First-principles data

[r2SCAN] tetragonal YCuIn5 (space group P4/mmm, tetragonal): lattice constant a = 4.637 Å, c lattice constant = 7.530 Å, crystallographic density Dx = 7.451 g/cm^3, mean nearest-neighbor separation = 2.897 Å
[r2SCAN] YNaSSe (space group Cmmm): lattice constant a = 9.198 Å, lattice parameter b = 10.43 Å, c lattice constant = 3.998 Å, crystallographic density Dx = 3.862 g/cm^3, mean nearest-neighbor separation = 2.737 Å, mean bond length at the Se site for 7-fold coordination = 3.038 Å
[r2SCAN] Na3In2GaO6 (space group P-31m): lattice constant a = 5.406 Å, c lattice constant = 5.657 Å, crystallographic density Dx = 5.385 g/cm^3, mean nearest-neighbor separation = 2.176 Å, shortest In–neighbor distance in the first coordination shell = 2.188 Å, longest In bond length in the first coordination shell = 2.188 Å
[r2SCAN] cubic Ti3NbC (space group Pm-3m, cubic): lattice constant a = 4.221 Å, crystallographic density Dx = 5.487 g/cm^3, mean nearest-neighbor separation = 2.285 Å, mean bond length at the C site for 6-fold coordination = 2.111 Å
[r2SCAN] hexagonal ordered V2In0.5Ga0.5C (space group P-6m2, hexagonal): lattice constant a = 2.965 Å, c lattice constant = 13.15 Å, crystallographic density Dx = 6.840 g/cm^3, mean nearest-neighbor separation = 2.213 Å
[r2SCAN] rhombohedral TlO3Br (space group R3m, rhombohedral): lattice constant a = 6.137 Å, crystallographic density Dx = 6.209 g/cm^3, mean nearest-neighbor separation = 1.921 Å, mean bond length at the Br site for 3-fold coordination = 1.667 Å; vs expt.: a = 6.149, c = 8.049 Å (KBrO3 type)
[r2SCAN] hexagonal Hf6PtAl2 (space group P-62m, hexagonal), (11-20) in-plane biaxial strain of -3%: lattice constant a = 7.791 Å, c lattice constant = 3.238 Å, crystallographic density Dx = 12.54 g/cm^3, mean nearest-neighbor separation = 2.793 Å, shortest Hf–neighbor distance in the first coordination shell = 2.674 Å, longest Hf bond length in the first coordination shell = 3.303 Å; vs expt.: unstrained Hf6PtAl2 (P-62m): a = 7.905, c = 3.344 Å (polycrystal, X-ray powder diffraction)
[PBEsol] trigonal Sn4Ge7Si (space group P3m1, trigonal): lattice constant a = 4.172 Å, c lattice constant = 20.90 Å, crystallographic density Dx = 5.330 g/cm^3, mean nearest-neighbor separation = 2.542 Å
[r2SCAN+D3(BJ)] TiSn2S5Se (space group P3m1): lattice constant a = 3.605 Å, c lattice constant = 17.80 Å, crystallographic density Dx = 4.346 g/cm^3, mean nearest-neighbor separation = 2.532 Å
[r2SCAN] rhombohedral ordered Ga0.5Al0.5P (space group R3m, rhombohedral), (0001) in-plane biaxial strain of -0.75%: lattice constant a = 3.833 Å, c lattice constant = 18.98 Å, crystallographic density Dx = 3.272 g/cm^3, mean nearest-neighbor separation = 2.353 Å, shortest Ga–neighbor distance in the first coordination shell = 2.354 Å, longest Ga bond length in the first coordination shell = 2.364 Å
[r2SCAN] tetragonal IrIn6 (space group P4/mmm, tetragonal): lattice constant a = 4.591 Å, c lattice constant = 7.987 Å, crystallographic density Dx = 8.692 g/cm^3, mean nearest-neighbor separation = 2.903 Å, shortest In–neighbor distance in the first coordination shell = 2.765 Å, longest In bond length in the first coordination shell = 3.358 Å
[HSE06] Mg2GeO4 (space group Imma), +1% uniaxial strain along [001]: lattice constant a = 5.804 Å, lattice parameter b = 11.73 Å, c lattice constant = 8.474 Å, crystallographic density Dx = 4.266 g/cm^3, mean nearest-neighbor separation = 1.861 Å, shortest Mg–neighbor distance in the first coordination shell = 2.035 Å; vs expt.: unstrained Mg2GeO4 (olivine, Pnma): density 4.018 g/cm³ (298 K)